DFT results

tantalum(V) oxide (Pbam) by HSE06@PBE → calculated smallest direct gap 4.764 eV [experiment: Ta2O5 (Amm2): band gap = 4.0 eV (powder, diffuse reflectance)]